First-principles data

Task: estimate the MACE-MPA-0 (machine-learned potential) result for NbPb₂ScO₆ (#38) (+1% biaxial strain in the (001) plane).
Answer: elastic strain energy 2.063 meV/atom and average in-plane stress (tensile positive) 2.244 GPa

Experimentally, CrNaS2 (R-3m) has an ordered moment of 3 μB (O3-type layered, rhombohedral, for Cr, quoted experimental value).
Task: estimate the PBE result for O3-type CrNaS₂.
Answer: largest atomic spin magnetic moment 2.725 μB

Q: What does PET-OMat-S+D3(BJ) (machine-learned potential) give for ordered In₀.₂₅Ga₀.₇₅Se (#156) (+1.5% uniaxial strain along [11-20], other dimensions held)?
A: The elastic strain energy is 1.394 meV/atom and the uniaxial stress (tension positive) is 1.173 GPa.

Q: What does LDA give for Cu₃ZnMg₂ (#166)?
A: The mean atomic volume is 13.7 A^3/atom.

Q: What does SevenNet-l3i5 (machine-learned potential) give for MoLiKCl₆ (#216) (remark: without LO-TO splitting)?
A: The ω_max(Γ) is 336 cm-1.

When unstrained Hf2InC (P63/mmc) is measured, a = 3.304 Å (powder, X-ray diffraction) and the density is 11.57 g/cm³ (theoretical density from lattice parameters).
Q: What does PBE give for Hf2InC MAX phase (P63/mmc) (+1.2% uniaxial strain along [1-100])?
A: The lattice parameter a is 3.355 Å, the length of lattice vector c is 14.85 Å, the crystallographic density Dx is 11.18 g/cm^3, the average distance from each atom to its closest neighbor is 2.496 Å, the shortest bond length from Hf to its first coordination sphere is 2.276 Å and the maximum distance from Hf to its first-shell neighbors is 2.291 Å.

Task: estimate the PBE result for Eu3FeO (Pm-3m) (-2% biaxial strain in the (110) plane).
Answer: largest atomic spin magnetic moment 6.544 μB, elastic strain energy -3.439 meV/atom and average in-plane stress (tensile positive) -1.942 GPa

Q: What does PBEsol give for Si2GeSn (P-4m2) (+1% biaxial strain in the (110) plane, other dimensions held) (remark: without LO-TO splitting)?
A: The ω_max(Γ) is 369 cm-1.

Q: What does PBE+U give for CoMnBa₄O₆ (#9)?
A: The largest atomic spin magnetic moment is 4.430 μB.

Task: estimate the rSCAN result for Nb2MnCo3 (P63/mmc).
Answer: net magnetization 0.41 μB per atom

Q: What does r²SCAN+D3(BJ) give for Ca₂SrF₆ (#139) (+2% biaxial strain in the (001) plane)?
A: The harmonic average of the effective mass of holes over crystal directions is 2.086 mₑ, the elastic strain energy is 5.909 meV/atom and the average in-plane stress (tensile positive) is 3.267 GPa.

When Cu (Fm-3m) is measured, the shear modulus is 45.5 GPa (polycrystal, 293 K), the Young's modulus is 120 GPa (fcc), the C11 is 168.4 GPa (single crystal, 300 K), the C12 is 122.1 GPa (single crystal, 298 K), the C44 is 75.3 GPa and the Poisson's ratio is 0.34 (fcc, 298 K).
Task: estimate the BLYP result for Cu (Fm-3m) (remark: doubtful).
Answer: Hill shear modulus 37.68 GPa, polycrystalline Young's modulus (Hill) 102.1 GPa, second-order elastic constant C11 145.3 GPa, second-order elastic constant C12 102.6 GPa, second-order elastic constant C44 55.10 GPa and Poisson's ratio from the Hill-averaged bulk and shear moduli 0.354

Measurements on FeLaO3 (Pnma) find a volume of 12.14 Å³/atom (275 K, diffraction).
Q: What does PBE give for FeLaO₃ (#160)?
A: The mean atomic volume is 12.4 A^3/atom.

Experimentally, Si3N4 (P63/m) has a volume of 10.40 Å³/atom (295 K, diffraction).
Task: estimate the PBEsol result for willemite-II Si₃N₄ (#220).
Answer: mean atomic volume 9.6 A^3/atom

Experimentally, unstrained AlAs (zincblende, F-43m) has an electron mass of 0.35 m_e (X minimum).
Task: estimate the PBE result for B3 AlAs (+2.4% uniaxial strain along [001], other dimensions held).
Answer: average electron effective mass 0.34 mₑ

Task: estimate the r²SCAN result for AgBiO2 (R-3m) (+1.5% biaxial strain in the (0001) plane).
Answer: mean atomic volume 18.7 A^3/atom

Task: estimate the PBE result for LaOCl (#129) (on the lattice of YOCl).
Answer: average distance from each atom to its closest neighbor 2.543 Å and ⟨d⟩ from the La site to its 4 NNs 2.322 Å

Task: estimate the WC result for CuPt-ordered In₀.₅Ga₀.₅Sb (remark: without LO-TO splitting).
Answer: ω_max(Γ) 211 cm-1

Task: estimate the GFN1-xTB (tight binding) result for Al₄In₃P₃As₄ (#160).
Answer: mean atomic volume 23.5 A^3/atom

Q: What does PBE give for an ultrathin sheet of GaS (+1.5% uniaxial strain in its plane, at right angles to a shortest lattice vector)?
A: The electron affinity (EA) is 3.61 eV.

Q: What does PET-OMat-S (machine-learned potential) give for Ti2Ga (P63/mmc) (at 5 GPa) (remark: without LO-TO splitting)?
A: The ω_max(Γ) is 306 cm-1.

Q: What does MACE-MPA-0 (machine-learned potential) give for In₆GaP₇ (#160)?
A: The lowest zone-center optical phonon frequency (negative if imaginary) is 31.16 cm-1.

When LuH2 (Fm-3m) is measured, the volume is 10.62 Å³/atom (diffraction).
Task: estimate the rev-vdW-DF2 result for fluorite-type LuH₂.
Answer: mean atomic volume 10.3 A^3/atom

Experimentally, MgBaF4 (Cmc21) has a volume of 14.47 Å³/atom (150 K, diffraction).
Q: What does PET-MAD-S 1.6 (machine-learned potential) give for MgBaF₄ (#123)?
A: The mean atomic volume is 14.4 A^3/atom.